DFT results

crystal & symmetry & case & experiment & theory & remark & electron affinity [eV] \\
\hline
rhombohedral LuORbS & R3m, rhombohedral & (11-20)-oriented surface, 3.7 Å film & - & r²SCAN & - & 1.69 \\
rutile HfO2 & P42/mnm & (001) surface, 6.4 Å film & HfO2 (phase not stated): electron affinity = 2.5 eV & HSE06@PBE & - & 1.90 \\
rhombohedral AlGaIn2Sb4 & R3m, rhombohedral & (11-20)-oriented surface, 11.4 Å film & - & revPBE & - & 3.72 \\
orthorhombic As2Ba2Cd & Cmc21, orthorhombic & (100)-oriented surface, 4.6 Å film & - & WC & - & 1.40 \\
tetragonal AsBaFZn & P4/nmm, tetragonal & (100)-oriented surface, 8.4 Å film & - & r²SCAN+rVV10 & - & 2.42 \\
2H-CuO2Sc & P63/mmc, hexagonal & (11-20)-oriented surface, 8.0 Å film & - & GGA-PBEsol & - & 2.08 \\
3R-molybdenum diselenide & - & isolated sheet, 4 layers & - & PBE+D3(BJ) & doubtful & 4.16 \\
LaBiO2I2 & - & As substituting for Bi in a sheet, 1 in 4 & - & GGA-PBE & doubtful & 4.19 \\
Ge2SSe & Pmc21 & sheet, 2 layers & - & DFT-LDA & - & 3.70 \\
orthorhombic F4MgZn & Cmmm, orthorhombic & (100)-oriented surface, 10.1 Å film & - & GGA-PBE & - & 4.62 \\
hexagonal zirconium diselenide & P63/mmc, hexagonal & isolated sheet, 3 layers & ZrSe2 (P-3m1): electron affinity = 5.02 eV ((001) face, photoemission threshold minus known band gap) & GGA-PBE & - & 5.68 \\
rhombohedral SSeW & R3m, rhombohedral & isolated sheet, 1 layer & - & DFT-LDA & doubtful & 4.19 \\
gallium arsenide & - & (110)-oriented surface, 4.1 Å film & electron affinity = 4.05 eV (single crystal, (110) face, cleaved surface) & revPBE+D3 & - & 3.35 \\
cubic indium arsenide & Pa-3, cubic & (001)-oriented surface, 3.7 Å film & InAs (F-43m): electron affinity = 4.9 eV (300 K) & GGA-PBE & - & 3.59 \\
trigonal platinum disulfide & P-3m1, trigonal & isolated sheet, 2 layers & - & HSE & - & 4.60 \\
GaAlP2 & P-4m2 & (100) surface, 17.5 Å film & - & GGA-PBE & - & 4.35 \\
rhombohedral BiSb3 & R3m, rhombohedral & (11-20)-oriented surface, 8.8 Å film & - & GGA-PBEsol & - & 4.23 \\
Bi2STe2 & - & sheet & - & GGA-PBE & - & 3.67 \\
monoclinic Br2I2PbSr & C2/m, monoclinic & isolated sheet, 1 layer & - & PBE+D3(BJ) & - & 3.78 \\
monoclinic cadmium tetraphosphide & P21/c, monoclinic & (010)-oriented surface, 5.1 Å film & - & HSE & doubtful: the cells may differ in a second way, such as a distortion that only some of them made, so their differences needn't come from the stated change & 4.72 \\
monoclinic As2GaIn & Cm, monoclinic & (010)-oriented surface, 6.2 Å film & - & r²SCAN+D3(BJ) & - & 4.61 \\
monoclinic Bi2Sb2SeTe5 & C2/m, monoclinic & isolated sheet, 2 layers & - & HSE06@PBE & - & 4.37 \\
CSeY2 & - & thin (11-20)-oriented layer, about 7 Å thick (on the ordered crystal's own axes) & - & GGA-PBE & - & 2.53 \\
trigonal Al2Ga3InSb6 & P31m, trigonal & (10-10)-oriented surface, 19.7 Å film & - & HSE & - & 3.73 \\